Computed values

Crystal, Symmetry, lab value, Method, Remark, Formation energy per atom [eV per atom]
Cr2HfCN2, I4/mmm, -, MACE-MPA-0 (machine-learned potential), not the ground state, -0.56
monoclinic Si3CGe2, "Cm, monoclinic", -, PET-MAD-S 1.6 (machine-learned potential), -, 0.26
Cs3RbF4, Cmmm, -, AM05, doubtful: it includes the strain energy of another functional's geometry, -2.59
orthorhombic HfNb3O8, "Pmmm, orthorhombic", -, LAK, doubtful: it includes the strain energy of another functional's geometry, -2.96
hexagonal Na3AgCr2O6, "P6322, hexagonal", -, PBE+U, -, -1.52
hexagonal titanium orthosilicate, "P63mc, hexagonal", -, LDA, doubtful: it includes the strain energy of another functional's geometry, -3.17
rhombohedral CrHfC2, "R-3m, rhombohedral", -, SevenNet-0 (machine-learned potential), -, -0.41
rhombohedral Ca3BN2Br3, "R32, rhombohedral", -, r²SCAN, -, -1.93
SrNi2Mn2O8, R-3, -, PBE+U, -, -1.69
tetragonal ThAu2Al2, "P4/nmm, tetragonal", -, optB86b-vdW, -, -0.73
trigonal Na2SeO, "P31m, trigonal", -, PBE, -, -0.97
rhombohedral Fe2PtNi2, "R-3m, rhombohedral", -, PBE, doubtful: it includes the strain energy of another functional's geometry, 0.01
tetragonal SrZrPd4Ga4, "P4mm, tetragonal", -, PET-OMat-S (machine-learned potential), -, -0.61
Sn8C7Ge, P3m1, -, rev-vdW-DF2, -, 0.76
B2 HfRu, Pm-3m, formation enthalpy -183.6 kJ/mol (calorimetry), AM05, -, -0.77
tetragonal Ag3Cl2F, "I4/mmm, tetragonal", -, SevenNet-0+D3(BJ) (machine-learned potential), -, -0.66